the Cd₂ZnSTe₂(11-20) surface (space group P3m1, #156) (6.5 Å film) was studied in HSE06@PBE, where its calculated band gap equals 2.37 eV.
A sheet of HAlO2 (space group Cmc21) (3 layers) was studied in HSE06@PBE, where its calculated band gap equals 6.08 eV.
Within HSE06@PBE, SnC₂SiO₈ (space group Imm2, #44) is found to have a calculated band gap of 4.22 eV.
Ti₅VN₆ (space group C2/m, #12) was studied in r2SCAN, where its calculated band gap equals 0.00 eV.
A sheet of orthorhombic GeSe (2 layers) was studied in HSE06@PBE, where its calculated band gap equals 1.45 eV. Experiment gives GeSe (Pnma) a band gap of 1.26 eV (nanostructure, 4 layers, diffuse reflectance).
Within PBEsol, the SrAlGe(11-20) surface (space group P-6m2, #187) (6.4 Å film) is found to have a calculated band gap of 0.00 eV. When bulk SrAlGe (P-6m2) is measured, the band gap is 0 eV (a metal, no gap).
orthorhombic ZnSb (space group Pbca, #61) was studied in HSE06@PBE (remark: doubtful: the step to a band edge, which was taken from another method's bands, may not hold here), where its calculated band gap equals 0.53 eV. Experimentally, it has a band gap of 0.5 eV (298 K).
Within PBE, wurtzite AlN is found to have a calculated band gap of 4.06 eV. Measurements on it find a band gap of 6.2 eV (wurtzite, 300 K, direct).
the Pd₆Ge₂Si(10-10) surface (space group P-62m, #189) (11.6 Å film) was studied in LDA, where its calculated band gap equals 0.00 eV.
A sheet of ZrSn₂S₆ (space group C2/m, #12) (2 layers) was studied in HSE06@PBE, where its calculated band gap equals 1.81 eV.
Within PBE, the Nb₄V₂C₃N₃(100) surface (space group C2/m, #12) (9.1 Å film) is found to have a calculated band gap of 0.00 eV.
Within HSE06@PBE, Na₂LiGa₃S₃Se₃ (space group P31m, #157) is found to have a calculated band gap of 1.69 eV.
Within optB88-vdW, the CrCoCu(100) surface (space group Imm2, #44) (5.0 Å film) (remark: doubtful) is found to have a calculated band gap of 0.00 eV.
Within HSE06@PBE, zero-dimensional perovskite Cs₄PbBr₆ (space group R-3c, #167) is found to have a calculated band gap of 4.80 eV. When it is measured, the optical gap is 3.6 eV (powder, 295 K, diffuse reflectance).
WTeS (space group C2/m, #12) was studied in HSE06@PBE, where its calculated band gap equals 1.10 eV.
A (110) film of InN (about 11 Å thick, with Al for the outermost In) was studied in PBE0@PBE, where its calculated band gap equals 1.80 eV.
gamma-TeO₂ (space group P2₁2₁2₁, #19) was studied in WC, where its calculated band gap equals 2.83 eV. In experiments on TeO2 (α, P41212), the optical gap is 3.75 eV.
The (001) surface of Li2PtF6 (space group P42/mnm) (13.7 Å film) was studied in HSE06@PBE, where its calculated band gap equals 4.61 eV.
Within PBEsol+D3(BJ), the (110) surface of zinc-blende GaN (space group F-43m) (7.9 Å film) is found to have a calculated band gap of 1.69 eV. Measurements on bulk GaN (zinc blende, F-43m) find a band gap of 3.28 eV (direct).
Within PBE, Rb₂Pb₂Sn₂O₇ (space group P-3, #147) is found to have a calculated band gap of 2.82 eV.
PtCoAl4 (space group I422) was studied in PBE, where its calculated band gap equals 0.00 eV.
the SnPbS₂(110) surface (space group P4/mmm, #123) (11.8 Å film) was studied in PBEsol, where its calculated band gap equals 0.95 eV. Measurements on bulk SnPbS2 (Pnma) find an optical gap of 1.05 eV.
The (001) surface of orthorhombic SrSnO3 (space group Pnma) (8.7 Å film) was studied in PBE, where its calculated band gap equals 1.14 eV. In the lab, bulk SrSnO3 (Pnma) shows a band gap of 3.93 eV.
Within HSE06, BeCdHg2Zn4Se4Te4 (space group Fmm2) is found to have a calculated band gap of 1.28 eV.